First-principles data

Within GGA-PBEsol, Pd6BiAs (space group C2/m, No. 12) is found to have a mean atomic volume of 16.0 Å3/atom. Within MACE-MPA-0 (machine-learned potential), NbNiSi2 (space group P4/nmm, No. 129) is found to have a mean atomic volume of 14.0 Å3/atom. Within HSE, Au-site Cu (Cu_Au) in BaAu2Sn (space group R-3m, No. 166) (1 in 16) is found to have a substitutional energy of 0.43 eV. The neutral S vacancy (V_S) (site 2 of 3) in ordered PbS0.5Se0.5 (space group Cm, No. 8) (36-atom cell) was studied in HSE, where its calculated widest band gap in the vicinity of the Fermi level equals 0.466 eV and its calculated energy gap between occupied and unoccupied states equals 0.466 eV. In the lab, undoped PbS0.5Se0.5 (alloy, Fm-3m) shows a band gap of 0.33 eV (300 K). Ge-site Pb (Pb_Ge) in HfTaGe (space group I4/mmm, No. 139) (1 in 10) was studied in HSE, where its DOS near EF (about ±0.4 eV) equals 0.347 states/eV per atom. Within GGA-PBEsol, Ge substituting for Sn (next to 4 Au and 2 Sb) in AuSn3Sb2 (space group I4/mmm) (1 in 15) is found to have a substitutional energy of 0.74 eV. Within GGA-PBEsol, Mg4RhPd2Au (space group R-3m, No. 166) is found to have a ΔHf of -0.60 eV/atom. Within GGA-PBEsol, Cr substituting for Al in rhombohedral BiAlO3 (space group R3c) (1 in 8) is found to have a total spin moment per cell of 3 Bohr magnetons and a highest spin magnetic moment among all atomic sites of 2.427 Bohr magnetons. Within HSE, the (100) surface of KAg2SbSe4 (space group I-42m) (17.5 Å film) (remark: doubtful: the cells may differ in a second way, such as a distortion that only some of them made, so their differences needn't come from the stated change) is found to have an average nearest-neighbor distance of 2.628 angstrom. Within r²SCAN, MgMo2Si2 (space group P4/mbm, No. 127) is found to have a ΔHf of -0.35 eV/atom. ordered Hf0.5Zr0.5IrW (space group Imm2, No. 44) was studied in r²SCAN, where its average nearest-neighbor distance around Ir (CN = 6) equals 2.674 angstrom. A neutral Fe antisite on the Mo site (Fe_Mo) (8-fold site) in V4Mo3Fe (space group P4/mmm, No. 123) (32-atom cell) was studied in optPBE-vdW, where its DOS near EF (about ±0.4 eV) equals 0.815 states/eV per atom, its spin polarization around the Fermi energy equals 13.16 % and its highest spin magnetic moment among all atomic sites equals 1.083 Bohr magnetons. The (110) surface of W5RuIr4 (space group P4/mmm) (7.8 Å film) was studied in r2SCAN+D3(BJ)-ATM+SOC, where its DOS near EF (about ±0.2 eV) equals 0.927 states/eV per atom. Within HSE, PbCdSnTe3(100) (space group Imm2, No. 44) (8.8 Å film) is found to have an ionization potential (IP) of 4.76 eV. The (001) surface of MgZrTiO5 (space group C2/m) (10.2 Å film) was studied in r²SCAN, where its specific surface energy equals 1.69 J/m2. The neutral Y vacancy (V_Y) in YGaGe (space group P3m1, No. 156) (24-atom cell, from the pure elements) was studied in PET-OMat-S (machine-learned potential), where its energy of formation equals 2.75 eV. Ti5MoCo4 (space group P4/mmm, No. 123) was studied in r²SCAN, where its DOS near EF (about ±0.4 eV) equals 1.017 states/eV per atom. Within GGA-PBEsol, the neutral Ti vacancy (V_Ti) (next to 1 Sn and 11 Ti) in Ti8Sn (space group I4/mmm, No. 139) (27-atom cell, Sn-rich) is found to have an energy of formation of 2.28 eV. Within optB88-vdW, the neutral Ba vacancy (V_Ba) (site 2 of 2) in Ba2CN2BrI (space group Cm, No. 8) (28-atom cell) (remark: doubtful: the moment doesn't fit the electron count, so bands are partly filled on this k-mesh) is found to have a total spin moment per cell of 1.253 Bohr magnetons and a highest spin magnetic moment among all atomic sites of 0.157 Bohr magnetons. Within r2SCAN+D3(BJ), SrYAuSe3(010) (space group P21/m, No. 11) (10.2 Å film) is found to have an E_vac − E_CBM of 3.85 eV. TaW2Mo (space group Imm2) was studied in GGA-PBEsol, where its DOS near EF (about ±0.2 eV) equals 0.380 states/eV per atom, its Fermi velocity averaged over the Fermi surface equals 7.965 10⁵ m/s, its VRH shear modulus G equals 128.2 GPa, its Young's modulus (Voigt–Reuss–Hill average) equals 334.2 GPa, its VRH Poisson's ratio equals 0.303 and its aggregate compressional wave velocity VP equals 5.213 km s⁻¹. A neutral Ga antisite on the Cu site (Ga_Cu) (site 2 of 5) in ordered Cu7In0.5Ga0.5 (space group P4/mmm, No. 123) (32-atom cell) was studied in r²SCAN, where its DOS near EF (about ±0.4 eV) equals 0.286 states/eV per atom. Ta-site Mo (Mo_Ta) (site 3 of 4) in TaW (space group P-1, No. 2) (1 in 16) was studied in GAM, where its DOS near EF (about ±0.4 eV) equals 0.718 states/eV per atom. A neutral Fe-on-Cu antisite in Sr3Cu2Fe2As4 (space group P-3m1) (33-atom cell) was studied in PBEsol+DMFT, where its largest persistent d-electron local moment in the paramagnet equals 2.634 Bohr magnetons and its maximum instantaneous local moment of a d shell equals 2.811 Bohr magnetons.